DFT results

## La2Te2S [R-3m], +3% biaxial strain in the (0001) plane, other dimensions held
r2SCAN+D3(BJ) results
conduction-band effective mass: 0.77 m_e

## Ruddlesden–Popper Ba3Hf2S7 [I4/mmm]
DFT (PBEsol) results
conduction-band effective mass: 0.23 m_e

## pyrite-type GeN2, (001) biaxial strain, ε = +1%
r2SCAN meta-GGA results
conduction-band effective mass: 0.51 m_e

## Mg2YAsO6 [R3]
r2SCAN meta-GGA results
conduction-band effective mass: 0.52 m_e

## YbYO4 [Cm]
DFT (PBEsol) results
remark: doubtful
conduction-band effective mass: 1.12 m_e

## Sc2Ge2O7 [C2/c], lattice parameters set to Al2Ge2O7 values
DFT-LDA results
conduction-band effective mass: 0.56 m_e

## RaAgSF [P4/nmm], [001] axis strained uniaxially by -1.5%
mBJ results
conduction-band effective mass: 0.42 m_e

## ordered BiScSe2Te0.25S0.75 [Pm], lattice parameters set to Bi4As4Se8TeS3 values
rev-vdW-DF2 results
remark: doubtful
conduction-band effective mass: 0.30 m_e

## C8H5ClN4 [P-1], P = 3 GPa
rVV10 results
conduction-band effective mass: 1.21 m_e

## N2O [Pnma], at 8 GPa
DFT-LDA results
remark: doubtful
conduction-band effective mass: 3.24 m_e

## YCoZn4 [F-43m], P = 7.5 GPa
r2SCAN meta-GGA results
conduction-band effective mass: 0.72 m_e

## Zr2PtS6 [P-3m1]
HSE06+D3(BJ) results
conduction-band effective mass: 0.56 m_e

## AlO [Imm2]
vdW-DF2 results
conduction-band effective mass: 0.83 m_e

## C4H5N3O2 [P1]
GLLB-SC results
remark: doubtful
conduction-band effective mass: 4.62 m_e

## C6Cl4O2 [P21/c], at 3 GPa
HLE16 results
remark: doubtful
conduction-band effective mass: 2.92 m_e

## Rb5AgO2Te [P4/mmm]
r2SCAN meta-GGA results
conduction-band effective mass: 0.60 m_e

## MoSe2 [P-6m2], P = 4 GPa
DFT (PBEsol) results
conduction-band effective mass: 0.50 m_e
measured: MoSe2 (1H monolayer, P63/mmc): electron mass 0.8 m_e (monolayer, temperature dependence of Shubnikov-de Haas oscillation amplitude)

## CaCdMo2O8 [I-4], lattice parameters set to SrCaMo2O8 values
SCAN results
conduction-band effective mass: 1.09 m_e

## PbBr2 [R-3m]
MS1 results
conduction-band effective mass: 0.46 m_e

## C5H4O3 [P2_1/c], P = 6 GPa
rVV10 results
conduction-band effective mass: 2.31 m_e

## NaZn2AlSe4 [Aem2]
N12 results
conduction-band effective mass: 0.17 m_e

## zincite (ZnO), (10-10) biaxial strain, ε = +2.4%
r2SCAN meta-GGA results
conduction-band effective mass: 0.18 m_e
measured: unstrained ZnO (hexagonal, P63mc): electron mass 0.27 m_e (300 K)

## Ag3AsS4 [Pmn2_1], [100]–[010] shear strain: +6.75%
r2SCAN meta-GGA results
remark: doubtful: the cell may not be fully relaxed
conduction-band effective mass: 0.17 m_e

## BaAgPS4 [I-4]
DFT (PBEsol) results
remark: doubtful: it relaxed to a cell whose proportions differ from the given one's by over 8%
conduction-band effective mass: 2.04 m_e